S4SnTi (Cm) by PBE+D3(BJ) => cell volume per atom 20.7 Å3/atom
Cr2CuGaSe6 (R3), +1% uniaxial strain along [0001], other dimensions held by DFT (PBEsol) => mean nearest-neighbour distance 2.408 Å, minimum first-shell distance around Cr 2.426 Å, distance from chromium to the furthest atom in its first coordination sphere 2.518 Å
S2SeSn3 (P-3m1) by MACE-MPA-0 (machine-learned potential) => E_form -0.41 eV per atom
La4OS5 (Cm), -3.6% biaxial strain in the (001) plane by SevenNet-0+D3(BJ) (machine-learned potential) => E_strain 15.84 meV/atom, half-trace of the in-plane stress tensor (compression negative) -3.029 GPa
CoCuNb (Imma), -0.8% biaxial strain in the (001) plane by r2SCAN meta-GGA => net magnetization 0.56 μB per atom
t-O2Zr, +1.2% biaxial strain in the (001) plane by CHGNet 0.3.0 (machine-learned potential) (remark: without LO-TO splitting) => ω_max(Γ) 586 1/cm; vs expt.: unstrained O2Zr (tetragonal, P42/nmc): highest zone-centre phonon 648 cm⁻¹ (powder, Raman spectroscopy)
P2Se3 (P2_1/c) by PBE+D3(BJ) => volumetric mass density 4.254 g cm⁻³, mean nearest-neighbour distance 2.307 Å, a 4.187 Å, length of lattice vector b 9.679 Å, unit-cell edge length c 12.22 Å, β angle of the conventional unit cell 109.5 degrees
C2HfSi (P3m1), +0.75% shear strain between [1-100] and [0001] by HSE06@PBE => computed smallest direct gap 1.997 eV